DFT results

According to r2SCAN, the (100) facet of calcium ruthenium arsenide (CaRu₂As₂) (space group I4/mmm) (6.2-Å-thick slab) has an electron work function of 4.2 eV.
According to WC, the (10-10) surface of Ba2Sr7 (space group P-3m1) (11.6 Å film) has an electron work function of 0.8 eV.
At the r²SCAN+SOC level, the (101) facet of titanium zinc antimonide (Ti₅ZnSb₂) (space group I4/mcm) (4.6-Å-thick slab) shows an electron work function of 3.9 eV.
According to HSE06, a (11-20) film of LaAuAs (about 9 Å thick (on the ordered crystal's own axes), with Cu for the outermost Au) (remark: doubtful: this k-mesh is coarse for a metal) has an electron work function of 3.2 eV.
According to r2SCAN, the (110) facet of Ti-Rh-Ag compound Ti₄RhAg (space group P4/mmm) (6.4-Å-thick slab) has an electron work function of 4.0 eV.
According to PBEsol, the (010) facet of Pd-Cu-Ga compound Pd₃CuGa₂ (space group Ibam) (13.1-Å-thick slab) has an electron work function of 4.8 eV.
According to r2SCAN, the (110) facet of Mn-Rh-Co-Ga compound MnRhCoGa (space group F-43m) (8.2-Å-thick slab) has an electron work function of 4.8 eV.
At the PBEsol level, the (110) facet of xenotime-type DyAsO₄ (5.0-Å-thick slab) shows an electron work function of 6.0 eV.
At the PBEsol level, the (101) surface of MgCo5Ga4 (space group P4/mmm) (11.2 Å film) shows an electron work function of 4.1 eV.
According to vdW-DF3-opt1, the (100) facet of zirconium tungsten germanide (ZrWGe) (space group Pnma) (14.0-Å-thick slab) has an electron work function of 3.5 eV.
According to r²SCAN+SOC, the (100) facet of Ti-Au compound TiAu₄ (space group I4/m) (6.5-Å-thick slab) has an electron work function of 5.1 eV.
According to rMS-RPBEl, a slab cut parallel to the (110) plane of Pd-Al compound PdAl (approximately 10 Å thick, with In on the outermost Al sites) has an electron work function of 4.3 eV.
According to MS-PBEl, the (101) facet of Mg-Au-Cu compound MgAu₅Cu₄ (space group P4/mmm) (12.4-Å-thick slab) has an electron work function of 4.4 eV.
At the r²SCAN+rVV10 level, the (10-10) facet of Y-Ni-In compound YNiIn (space group P-62m) (12.7-Å-thick slab) shows an electron work function of 3.4 eV.
According to PBEsol, the (101) facet of zirconium titanium germanide (Zr₂TiGe₂) (space group P4/mbm) (11.6-Å-thick slab) has an electron work function of 3.8 eV.
According to PBEsol, the (11-20) facet of scandium carbide (Sc₅C) (space group R-3m) (8.1-Å-thick slab) has an electron work function of 3.1 eV.
At the PBEsol level, the (100) facet of Mg-La-Pt compound MgLaPt (space group P4/nmm) (6.3-Å-thick slab) shows an electron work function of 3.3 eV.
At the PBEsol level, the (110) facet of Sc-Ni-Zn compound ScNi₂Zn (space group P4/mmm) (11.0-Å-thick slab) shows an electron work function of 4.2 eV.
At the r2SCAN level, the (11-20) facet of Pt-Au compound PtAu₂ (space group P-3m1) (5.7-Å-thick slab) shows an electron work function of 5.2 eV.
According to PBEsol, the (11-20) facet of Mo-Pd compound MoPd₃ (space group R-3m) (8.2-Å-thick slab) has an electron work function of 4.7 eV.
According to HISS, the (101) facet of Ta-Nb-Ru compound Ta₂Nb₂Ru (space group I4/mmm) (9.4-Å-thick slab) has an electron work function of 3.4 eV.
At the LDA level, the (0001) facet of Sc-Rh-Ni compound Sc₄RhNi₂ (space group R-3m) (14.4-Å-thick slab) shows an electron work function of 2.0 eV.
At the PBEsol level, a slab cut parallel to the (100) plane of YCo₂BGe (slab thickness of about 7 Å, indexed in the ordered cell, Co atoms nearest the surface replaced with Pt) shows an electron work function of 4.2 eV.
According to r2SCAN, the (0001) facet of D024 TiPt₃ (11.2-Å-thick slab) has an electron work function of 5.3 eV. In the lab, TiPt3 (Pm-3m) shows a work function of 5.02 eV (single crystal, (111) face, ultraviolet photoelectron spectroscopy).